Computed values

* WMo₂VS₈ in Pmm2, no. 25, +1.5% biaxial strain in the (001) plane: PBE+D3(BJ) DOS within ~0.4 eV of E_F 0.246 states/eV per atom, energy difference ΔE with respect to the unstrained lattice 3.215 meV/atom, half-trace of the in-plane stress tensor (compression negative) 2.055 GPa
* Nb5MoC3As3 in P3m1: r²SCAN DOS within ~0.4 eV of E_F 0.518 states/eV per atom
* HfZrNb2O8 in Pm, +1.5% uniaxial strain along [001]: GGA-PBEsol (remark: doubtful) DOS within ~0.4 eV of E_F 0.416 states/eV per atom
* Fe₉PtPd₂ in P4/mmm, no. 123, +0.5% biaxial strain in the (001) plane: GGA-PBEsol DOS within ~0.4 eV of E_F 1.147 states/eV per atom, spin polarisation near the Fermi level -45.76 %, max. atomic spin moment m_s 2.676 μB, energy difference ΔE with respect to the unstrained lattice 0.123 meV/atom, half-trace of the in-plane stress tensor (compression negative) 0.258 GPa
* B2 MnAu, +3% biaxial strain in the (111) plane: AM05 DOS within ~0.4 eV of E_F 0.587 states/eV per atom
* Ru₂IrNiSi₈ in P2/m, no. 10, +1% biaxial strain in the (001) plane: r²SCAN DOS within ~0.4 eV of E_F 0.398 states/eV per atom, energy difference ΔE with respect to the unstrained lattice 1.350 meV/atom, half-trace of the in-plane stress tensor (compression negative) 1.699 GPa
* La₂PbSnS₆ in P2₁/c, no. 14, -3.6% uniaxial strain along [100], other dimensions held: RPBE DOS within ~0.4 eV of E_F 0.215 states/eV per atom
* Mo₂VReS₈ in Pmm2, no. 25, +2.4% biaxial strain in the (010) plane, other dimensions held: DFT-LDA DOS within ~0.4 eV of E_F 0.369 states/eV per atom
* La₅AgPb₃ in P6₃/mcm, no. 193: PBE+D3(BJ) DOS within ~0.4 eV of E_F 0.961 states/eV per atom
* VMoSe₄ in P2₁/m, no. 11: GGA-PBE DOS within ~0.4 eV of E_F 0.434 states/eV per atom, spin polarisation near the Fermi level 9.53 %, max. atomic spin moment m_s 0.899 μB
* NbWCr₂N₂ in P4/nmm, no. 129, +1.5% biaxial strain in the (100) plane: r²SCAN DOS within ~0.4 eV of E_F 0.395 states/eV per atom, energy difference ΔE with respect to the unstrained lattice 8.218 meV/atom, half-trace of the in-plane stress tensor (compression negative) 7.989 GPa
* Ge2Si5C5 in Cm, at 12 GPa: GGA-PBE (remark: doubtful: the cells may differ in a second way, such as a distortion that only some of them made, so their differences needn't come from the stated change) DOS within ~0.4 eV of E_F 0.269 states/eV per atom
* Ga₆As in R3̄m, no. 166: r2SCAN+SOC DOS within ~0.4 eV of E_F 0.271 states/eV per atom
* Bi in Fmmm, no. 69: PBE+D3 DOS within ~0.4 eV of E_F 0.577 states/eV per atom, maximum zone-centre phonon frequency ω_max of the modelled cell 91.95 cm⁻¹
* Ta5TiC6 in C2/m, +3% biaxial strain in the (001) plane: r²SCAN DOS within ~0.4 eV of E_F 0.318 states/eV per atom, energy difference ΔE with respect to the unstrained lattice 37.98 meV/atom, half-trace of the in-plane stress tensor (compression negative) 17.89 GPa
* K3W4O12 in Im-3m: GGA-PBEsol DOS within ~0.4 eV of E_F 0.174 states/eV per atom, G_H 135.4 GPa, E_VRH 339.1 GPa, elastic tensor component C11 520.9 GPa, elastic tensor component C12 81.84 GPa, elastic tensor component C44 96.93 GPa
* SiMo4Ge7 in Pm, -0.5% biaxial strain in the (001) plane: rev-vdW-DF2 DOS within ~0.4 eV of E_F 0.149 states/eV per atom, energy difference ΔE with respect to the unstrained lattice 0.730 meV/atom, half-trace of the in-plane stress tensor (compression negative) -1.647 GPa
* ScFeGe in P-62m, spins alternating (0001) planes: GGA-PBE DOS within ~0.4 eV of E_F 0.814 states/eV per atom, max. atomic spin moment m_s 2.116 μB, energy difference E − E(FM start) -25.88 meV per Fe atom; vs observed: ScFeGe (P-62m): ordered moment = 0.53 μB (for Fe, at 4 K, by neutron diffraction, on a single crystal)
* CaHf2W2S6 in P4/mmm, at 15 GPa: GGA-PBEsol DOS within ~0.4 eV of E_F 0.412 states/eV per atom
* MoV3O8 in Cm: r²SCAN DOS within ~0.4 eV of E_F 0.368 states/eV per atom
* B₄Ge in R3̄m, no. 166: revPBE (remark: doubtful) DOS within ~0.4 eV of E_F 0.043 states/eV per atom
* Zr2WSiO8 in R3m, +1.5% uniaxial strain along [0001]: r²SCAN (remark: doubtful: the average over energy may be far from the value at the Fermi level itself, and can even change the other way) DOS within ~0.4 eV of E_F 0.338 states/eV per atom
* CsKOs₄O₁₂ in I4̄m2, no. 119: r²SCAN DOS within ~0.4 eV of E_F 0.516 states/eV per atom
* TaMnZn in Ama2, no. 40: GGA-PBEsol DOS within ~0.4 eV of E_F 0.871 states/eV per atom
* Si₇C in C2/m, no. 12, +0.75% biaxial strain in the (001) plane: WC DOS within ~0.4 eV of E_F 0.087 states/eV per atom
* Al₄HfZrC₅ in R3m, no. 160: GGA-PBE DOS within ~0.4 eV of E_F 0.156 states/eV per atom
* InNaO in P4/mmm: GGA-PBEsol DOS within ~0.4 eV of E_F 0.230 states/eV per atom
* ZrNbN2 in Fd-3m: revTPSS DOS within ~0.4 eV of E_F 0.360 states/eV per atom
* Ga₂B₄N₅As in P3m1, no. 156, at 0.5 GPa: PBE+D3 DOS within ~0.4 eV of E_F 0.184 states/eV per atom
* WMo3C4 in P63/mmc, +2.4% biaxial strain in the (0001) plane: AM05 DOS within ~0.4 eV of E_F 0.388 states/eV per atom
* ordered Co₂Si₀.₂₅Ge₀.₇₅ in P6̄m2, no. 187, at 5 GPa: GGA-PBEsol DOS within ~0.4 eV of E_F 1.147 states/eV per atom
* Co₃NiSi₈ in Pmmm, no. 47, +3% uniaxial strain along [001]: GGA-PBE DOS within ~0.4 eV of E_F 0.280 states/eV per atom, energy difference ΔE with respect to the unstrained lattice 6.423 meV/atom, uniaxial stress (tension positive) 5.355 GPa